Calculated properties

DFT-r2SCAN run on Ni₂AuSn₄ [R-3m], at p = 2.5 GPa finished: mean atomic volume = 19.3 Å^3/atom
PET-OMAD-S (machine-learned potential) run on Zr₄GaB [P4/mcc] finished: mean atomic volume = 17.8 Å^3/atom
PET-OMat-S (machine-learned potential) run on wurtzite zinc(II) sulfide [P6₃mc] finished: mean atomic volume = 20.2 Å^3/atom; vs experimental value: volume = 19.81 Å³/atom (diffraction)
HISS run on HfZrB₄ [P6/mmm], (10-10)-plane biaxial strain: -2% finished: calculated band gap Eg = 0.00 eV